We ran PBEsol on HfTa2W3C6 in P4/mmm and found that its ΔEf is -0.31 eV atom⁻¹. We ran PBEsol on NaCl-type indium arsenide (remark: doubtful) and found that its dimensionless electron–phonon coupling λel-ph is 0.942. We ran optB88-vdW on InAsSSe3 in P1 and found that its calculated energy band gap is 0.74 eV. We ran r²SCAN-L on HfSi2GeO8 in Cmm2 (under an applied pressure of 1.5 GPa) and found that its average volume per atom is 9.3 Å3/atom. When Li2RbPSeS3 in Cm is calculated with r2SCAN, the conduction-band effective mass is 0.65 m_0. When Co2PtNiAl2 in P4mm is calculated with HSE06 (remark: doubtful: the cell isn't fully relaxed), the electronic DOS in a window of about ±0.2 eV centered on the Fermi energy is 0.242 states/eV per atom, the spin polarization near EF is -1.83 % and the largest local magnetic moment (spin contribution) is 1.902 μ_B. When LiPdP in F-43m is calculated with HSE06, the calculated energy band gap is 0.00 eV. We ran AM05 on Zr2CO in P4/mmm and found that its average volume per atom is 12.2 Å3/atom. When Mo2GeN in P63/mmc is calculated with HSE06, the ΔEf is 0.02 eV atom⁻¹. When CdMg5S4Te2 in P3m1 is calculated with PBEsol, the directionally averaged hole effective mass (harmonic mean) is 0.474 m_0, the Hill-averaged shear modulus GH is 13.96 GPa, the E_Hill is 38.19 GPa, the single-crystal elastic constant C11 is 70.44 GPa and the single-crystal elastic constant C12 is 39.71 GPa. When BaSrICl3 in R3m is calculated with HSE06, the speed of sound (shear waves, polycrystal) is 1.609 km/s and the θD^el is 162.5 K. In experiments on TaTe2 (C2/m), the band gap is 0 eV (metallic, no gap). When 1T-tantalum ditelluride in P-3m1 is calculated with HSEsol, the calculated energy band gap is 0.00 eV.